DFT results

According to PET-OMAD-S (machine-learned potential), VSi [Fm-3m, No. 225] (remark: without LO-TO splitting) has a highest optical phonon frequency at Γ of 436 cm⁻¹. According to PET-OMat-S (machine-learned potential), Ta₂ZrC₃ [P-3m1, No. 164] ((0001) plane strained biaxially by +2.4%) has a V/N of 12.1 Å³ per atom. According to r2SCAN+rVV10, HgCdMgS₃ [P3m1, No. 156] has a polycrystalline shear modulus in the Voigt-Reuss-Hill approximation of 16.35 GPa, a Young's modulus (Voigt–Reuss–Hill average) of 45.06 GPa, a C11 of 89.57 GPa, a C12 of 50.95 GPa and a C13 of 44.69 GPa. According to r²SCAN, SnPbK₂F₆ [P4/mmm, No. 123] has a unit cell dimension a of 4.729 Å, a unit cell dimension c of 9.428 Å, a density ρ of 4.081 g/cm3 and an average nearest-neighbor distance ⟨d_NN⟩ of 2.528 Å. According to r²SCAN, Al₂Ga₂InN₅ [R3m, No. 160] ((11-20) plane strained biaxially by -1.6%) has a V/N of 11.6 Å³ per atom. At the SevenNet-l3i5 (machine-learned potential) level, ordered Si₀.₅Ge₀.₅ [P6₃/mmc, No. 194] (at the lattice parameters of SiSn) shows a polycrystalline shear modulus in the Voigt-Reuss-Hill approximation of 7.93 GPa, a Young's modulus (Voigt–Reuss–Hill average) of 20.19 GPa, a C11 of 21.79 GPa, a C12 of 6.40 GPa, a C13 of 10.77 GPa and a C33 of 43.92 GPa. At the MACE-MPA-0 (machine-learned potential) level, Ag₃Sb [Pmmn, No. 59] shows an E_form of 0.02 eV atom⁻¹. When Ag3Sb (Pmmn) is measured, the formation enthalpy is 1.13 kJ/mol (powder, EMF of galvanic cells). At the SevenNet-0 (machine-learned potential) level, CdCu₂SiO₄ [P-3m1, No. 164] (remark: without LO-TO splitting) shows a highest optical phonon frequency at Γ of 709 cm⁻¹. At the PBEsol level, VTaTi₂Si₄ [Pmmm, No. 47] (+2.4% axial strain in the [100] direction) shows a mean density of states in a window of roughly ±0.2 eV centred on E_F of 0.600 states/eV per atom, a total energy per atom referenced to zero strain of 3.861 meV atom⁻¹ and a uniaxial stress (+ tensile, − compressive) of 3.843 GPa. At the PBE level, germanium oxide [C222₁, No. 20] ((001) plane strained biaxially by +2%) (remark: doubtful) shows a directionally averaged hole effective mass (harmonic mean) of 3.658 mₑ. According to GFN1-xTB (tight binding), ordered Sn₀.₁₂₅Si₀.₃₇₅Ge₀.₅ [P3m1, No. 156] (sheared by +3% between the [0001] and [1-100] axes) has a mean density of states in a window of roughly ±0.2 eV centred on E_F of 0.090 states/eV per atom, a total energy per atom referenced to zero strain of 1.782 meV atom⁻¹ and a shear component of the stress tensor of 0.769 GPa. At the PBE level, WC-type molybdenum mononitride (remark: without LO-TO splitting) shows a highest optical phonon frequency at Γ of 480 cm⁻¹.